Computed values

formula; symmetry; system; method; remark; result; observed
WSi2; Fm-3m; -; PBE; -; "density of states within about 0.2 eV of the Fermi level 0.831 states/eV per atom; mean Fermi velocity 4.621 10⁵ m/s; energy relative to the P6222 structure 791.4 meV/atom"; -
Sr2CuO3 (distrontium cuprate); Immm, No. 71; under uniaxial strain of +1.5% in the [010] direction; revTPSS; -; density of states within about 0.2 eV of the Fermi level 0.117 states/eV per atom; -
Ni2AuAlSb2; R3m, No. 160; under biaxial strain of -3.6% in the (0001) plane, other dimensions fixed; r2SCAN+rVV10; -; density of states within about 0.2 eV of the Fermi level 0.333 states/eV per atom; -
Mo3CrN4; P2/m; +1% biaxial strain in the (001) plane; PBEsol; doubtful; "density of states within about 0.2 eV of the Fermi level 0.528 states/eV per atom; energy relative to the unstrained cell 3.908 meV/atom; mean in-plane stress, positive in tension 6.891 GPa"; -
Ti3MoCo2; Fmm2, No. 42; +3% strain along the [100] axis, no transverse cell relaxation; PBE; -; "density of states within about 0.2 eV of the Fermi level 1.308 states/eV per atom; energy relative to the unstrained cell 9.408 meV/atom; uniaxial stress, positive in tension 7.428 GPa"; -
body-centered cubic molybdenum; -; under an applied pressure of 6 GPa; revPBE; -; "density of states within about 0.2 eV of the Fermi level 0.625 states/eV per atom; mean Fermi velocity 7.977 10⁵ m/s; Drude plasma energy (mean over directions) 8.752 eV; resistivity times mean free path, ρλ (mean over directions) 5.918 10⁻¹⁶ Ω m²"; "Mo (Im-3m): product of resistivity and mean free path = 7.7 10⁻¹⁶ Ω m² (film, 295 K, by Fuchs' model, Fuchs-Sondheimer fit of resistivity against thickness); Mo (Im-3m) at ambient pressure: plasma energy = 7.2 eV (295 K, Drude fit)"
orthorhombic platinum silicide; -; -; LDA; -; density of states within about 0.2 eV of the Fermi level 0.228 states/eV per atom; -
WMoIrPt; Pmm2, No. 25; -; PBEsol; -; "density of states within about 0.2 eV of the Fermi level 0.505 states/eV per atom; mean Fermi velocity 5.288 10⁵ m/s; Drude plasma energy (mean over directions) 5.434 eV; resistivity times mean free path, ρλ (mean over directions) 9.977 10⁻¹⁶ Ω m²"; -
MnFeSi4; I422, No. 97; -; PBEsol; -; "density of states within about 0.2 eV of the Fermi level 0.491 states/eV per atom; spin polarisation near the Fermi level 5.47 %; largest spin moment on one atom 1.025 μB"; -
SrPd2AsP; I4mm, No. 107; -; LDA; -; density of states within about 0.2 eV of the Fermi level 0.395 states/eV per atom; -
NiAs-type aluminum arsenide; P6_3/mmc, No. 194; -; LDA; -; "density of states within about 0.2 eV of the Fermi level 0.214 states/eV per atom; mean Fermi velocity 6.410 10⁵ m/s"; -
Sn7Si3; Imm2, No. 44; +1% (001) biaxial strain; r2SCAN+SOC; -; density of states within about 0.2 eV of the Fermi level 0.483 states/eV per atom; -
PtNiAl2; Pmn2_1, No. 31; under uniaxial strain of -4.5% in the [010] direction; PBE; -; "density of states within about 0.2 eV of the Fermi level 0.344 states/eV per atom; energy relative to the unstrained cell 10.40 meV/atom; uniaxial stress, positive in tension -4.533 GPa"; -
YZnSi; P-62m, No. 189; -; PBE; -; density of states within about 0.2 eV of the Fermi level 0.639 states/eV per atom; -
Zr2NbO6; P-3m1, No. 164; -; r2SCAN; -; density of states within about 0.2 eV of the Fermi level 0.668 states/eV per atom; -
NbSnPtS6; Cm, No. 8; -0.8% (010) biaxial strain; vdW-DF-cx; -; density of states within about 0.2 eV of the Fermi level 0.416 states/eV per atom; -
NaLiTe2; P6_3/mmc, No. 194; under biaxial strain of +1.5% in the (0001) plane, other dimensions fixed; PBEsol; doubtful; density of states within about 0.2 eV of the Fermi level 0.050 states/eV per atom; -
HgSnSTe; P4/mmm; -; LDA; -; "density of states within about 0.2 eV of the Fermi level 0.246 states/eV per atom; mean Fermi velocity 8.029 10⁵ m/s"; -
LaAlGe (lanthanum aluminum germanide); I4_1md, No. 109; -; PBE; doubtful; density of states within about 0.2 eV of the Fermi level 0.234 states/eV per atom; -
TiF3; -; sheet, -1% biaxial strain in its plane; PBEsol; -; "density of states within about 0.2 eV of the Fermi level 1.058 states/eV per atom; spin polarisation near the Fermi level 100 %; largest spin moment on one atom 0.802 μB"; -
Ta3WMo3; R3m, No. 160; -1.5% (0001) biaxial strain; PBEsol; doubtful: the k-mesh, or the interpolation on it, may be too coarse; density of states within about 0.2 eV of the Fermi level 0.467 states/eV per atom; -
Pt3SSe5; P3m1, No. 156; -; rev-vdW-DF2; -; density of states within about 0.2 eV of the Fermi level 0.205 states/eV per atom; -
NbReS4; P-6m2; -; vdW-DF-cx; -; "density of states within about 0.2 eV of the Fermi level 0.746 states/eV per atom; spin polarisation near the Fermi level 3.99 %; largest spin moment on one atom 0.092 μB"; -
Ag (elemental silver); Im-3m, No. 229; -; LDA; -; "density of states within about 0.2 eV of the Fermi level 0.287 states/eV per atom; mean Fermi velocity 13.61 10⁵ m/s"; -
Au3Ag2In2Sn2; Imm2, No. 44; -2.25% (100) biaxial strain; PBEsol; -; density of states within about 0.2 eV of the Fermi level 0.362 states/eV per atom; -
rutile NbO2; P42/mnm; -; PBEsol; -; density of states within about 0.2 eV of the Fermi level 0.490 states/eV per atom; -
PdNi3GeSi3; Pm; -; MS2; -; density of states within about 0.2 eV of the Fermi level 0.262 states/eV per atom; -
Mo2VS4Se2; -; atomically thin sheet; PBEsol; -; density of states within about 0.2 eV of the Fermi level 0.508 states/eV per atom; -
PtInSn; F-43m; -; RPBE; -; "density of states within about 0.2 eV of the Fermi level 0.333 states/eV per atom; mean Fermi velocity 10.04 10⁵ m/s"; -
CoNi2Al6; I4/mmm, No. 139; -; PW91; -; density of states within about 0.2 eV of the Fermi level 0.547 states/eV per atom; -
Cu4SnIn; F-43m, No. 216; under an applied pressure of 8 GPa; PBE; doubtful; density of states within about 0.2 eV of the Fermi level 0.234 states/eV per atom; -
Ti6IrPd; P-6m2, No. 187; -; PBEsol; -; density of states within about 0.2 eV of the Fermi level 1.403 states/eV per atom; -